HSE06 hybrid DFT run on MgNi2AuN (P4/mmm, No. 123) finished: cell volume per atom = 12.0 Å3/atom
DFT (PBEsol) run on Y6Cu2AlIn3 (I4mm, No. 107) finished: cell volume per atom = 23.3 Å3/atom
HSEsol+SOC run on Ag2Au (I4/mmm, No. 139) finished: cell volume per atom = 16.8 Å3/atom
r²SCAN+D3(BJ)-ATM run on β-gallium(II) sulfide (P63/mmc, No. 194) finished: cell volume per atom = 21.7 Å3/atom; vs lab value: volume 21.57 Å³/atom (diffraction)
DFT (PBEsol) run on HgPbCl6 (R-3, No. 148) finished: cell volume per atom = 26.2 Å3/atom
r²SCAN+rVV10 run on Y3Au2CuAl3 (P-62m, No. 189) finished: cell volume per atom = 20.0 Å3/atom
HSE06 hybrid DFT run on MnGe4S2Se3 (R3m, No. 160) (remark: not the ground state) finished: cell volume per atom = 21.6 Å3/atom
SCAN run on InB3N4 (P-43m), +1% biaxial strain in the (111) plane finished: cell volume per atom = 8.1 Å3/atom
DFT (PBEsol) run on Pd2In3 (P-3m1, No. 164), +2.4% uniaxial strain along [0001] finished: cell volume per atom = 19.8 Å3/atom
DFT (PBEsol) run on Al2C (P63/mmc, No. 194) finished: cell volume per atom = 13.1 Å3/atom
Stillinger-Weber (force field) run on HgZn4STe4 (R3m) finished: cell volume per atom = 27.3 Å3/atom
rVV10 run on Sn3SeS5 (P3m1), +1.5% biaxial strain in the (0001) plane finished: cell volume per atom = 24.5 Å3/atom
DFT (PBEsol) run on WHfSi2 (Imm2, No. 44) finished: cell volume per atom = 15.8 Å3/atom
DFT-LDA run on KNaCdTe2 (I-4m2, No. 119) finished: cell volume per atom = 30.6 Å3/atom
HSE06 hybrid DFT run on NbVN2 (P3m1, No. 156) finished: cell volume per atom = 11.6 Å3/atom
DFT-LDA run on Ba4Se3Te (Pmmm) finished: cell volume per atom = 35.8 Å3/atom
WC run on orthorhombic Cu2GeSe3 (Imm2) finished: cell volume per atom = 21.7 Å3/atom; vs lab value: Cu2GeSe3 (Cc): volume 21.48 Å³/atom (293 K, diffraction)
r2SCAN meta-GGA run on RaAg2Cl6 (Immm) finished: cell volume per atom = 27.6 Å3/atom
SevenNet-0 (machine-learned potential) run on MgZn4S3Te2 (Cm, No. 8) finished: cell volume per atom = 24.3 Å3/atom
r2SCAN meta-GGA run on Ga3AlBAs5 (R3m) finished: cell volume per atom = 21.0 Å3/atom
r²SCAN-L run on AgInSn (Ima2, No. 46) finished: cell volume per atom = 23.6 Å3/atom
rMS-RPBEl run on Y2NiZn (P4/mmm, No. 123) finished: cell volume per atom = 21.2 Å3/atom
r²SCAN+SOC run on TaInSeCl4 (C2, No. 5) finished: cell volume per atom = 28.9 Å3/atom
MS-PBEl run on ordered Ba0.5Ca0.5 (Pm-3m, No. 221) finished: cell volume per atom = 56.5 Å3/atom
SevenNet-0 (machine-learned potential) run on Au2GeS3 (Cc) (remark: doubtful: it relaxed to a cell whose proportions differ from the given one's by over 8%) finished: cell volume per atom = 25.1 Å3/atom
DFT-LDA run on KRbLi2ZrTe4 (P2, No. 3) finished: cell volume per atom = 32.0 Å3/atom
DFT (PBEsol) run on CaAuZn2Si (I4mm, No. 107), -3.6% uniaxial strain along [100] finished: cell volume per atom = 18.0 Å3/atom
MACE-MPA-0 (machine-learned potential) run on VSi (P213, No. 198) finished: cell volume per atom = 13.3 Å3/atom
r2SCAN meta-GGA run on Au2ZnSiTe4 (I-42m, No. 121) finished: cell volume per atom = 29.4 Å3/atom
BLYP run on aluminium niobate (F-43m, No. 216) finished: cell volume per atom = 24.6 Å3/atom
PET-OMAD-S (machine-learned potential) run on CdHgS2 (Pmc21) finished: cell volume per atom = 25.0 Å3/atom
PET-OMat-S (machine-learned potential) run on RbVOBr3Cl (P1, No. 1) (remark: doubtful: it relaxed to a cell whose proportions differ from the given one's by over 8%) finished: cell volume per atom = 33.2 Å3/atom